Calculated properties

vanadium molybdenum phosphide VMoP₂ (#44) | PBEsol | bulk resistivity at room temperature 21.8 μΩ cm
MgScPtZn (F-43m) | PBEsol | D(E) averaged from about 0.2 eV below to about 0.2 eV above E_F 0.526 states/eV per atom | Fermi-surface average of v_F 6.141 10⁵ m/s | Hill-averaged shear modulus G_H 42.33 GPa | Hill-averaged Young's modulus 112.1 GPa | elastic constant C11 133.7 GPa | elastic constant C12 92.86 GPa
cesium potassium gold arsenide CsKAuAs (#40) | PET-MAD-S 1.6 (machine-learned potential) | average volume per atom 33.8 A^3/atom
ordered InP₀.₄As₀.₆ (#119) | r2SCAN | hole conductivity effective mass (directional harmonic mean) 0.084 m₀ | Hill-averaged shear modulus G_H 31.13 GPa | Hill-averaged Young's modulus 79.98 GPa | elastic constant C11 110.5 GPa | elastic constant C12 27.03 GPa
cadmium polonide (#216) | r2SCAN+rVV10+SOC | E_form -0.21 eV/atom
rubidium rhodium selenide RbRhSe₂ (#166) | MACE-MPA-0 (machine-learned potential) | Hill-averaged shear modulus G_H 24.55 GPa | Hill-averaged Young's modulus 62.98 GPa | elastic constant C11 99.41 GPa | elastic constant C12 32.62 GPa | elastic constant C13 30.37 GPa | elastic constant C33 61.40 GPa
YGaF6 (Fm-3m), +2% biaxial strain in the (001) plane, other dimensions held | r2SCAN | static relative permittivity 6.0
Au2Pd2SnSb (I4mm) | r2SCAN | E_form -0.25 eV/atom
calcium disulphide (#140) | PBEsol on HSE06 bands + spin-orbit coupling | one-third of the trace of the electron mobility tensor at 300 K 26.45 cm2/V·s | basal-plane electron mobility at 300 K 35.22 cm2/V·s | electron mobility parallel to c at 300 K 8.913 cm2/V·s | hole mobility at 300 K averaged over x, y and z 65.50 cm2/V·s | hole mobility within the (001) plane at 300 K 86.24 cm2/V·s | hole mobility μ_h along [001] at 300 K 24.02 cm2/V·s
indium aluminum nitride InAl₅N₆ (#157) | PBEsol | Hill-averaged shear modulus G_H 106.4 GPa | Hill-averaged Young's modulus 269.1 GPa | elastic constant C11 345.6 GPa | elastic constant C12 129.1 GPa | elastic constant C13 103.9 GPa
Ag2CdSiS3Te (Cm) | rev-vdW-DF2 | electron band mass 0.14 m₀
ordered Ga₀.₈Al₀.₂N (#119) | HSE06 | E_form -0.73 eV/atom
Hf-Pd-Sn compound HfPd₂Sn (#225), on the lattice of LiPd2Sn | BEEF-vdW | wavenumber of the lowest-lying optical phonon at the Brillouin zone centre (negative if imaginary) 129.1 cm⁻¹
indium gallium aluminum phosphide InGa₃Al₂P₆ (#8) | PET-OMAD-S (machine-learned potential) | average volume per atom 21.1 A^3/atom
Ti-W-V compound Ti₃W₂V (#123) | PBEsol (remark: not the ground state; doubtful) | compression modulus 182 GPa
bismuth orthophosphate (#63), at 4 GPa | r2SCAN | average volume per atom 12.9 A^3/atom; vs expt.: BiPO4 (P21/m) at ambient pressure: volume 13.44 Å³/atom (diffraction)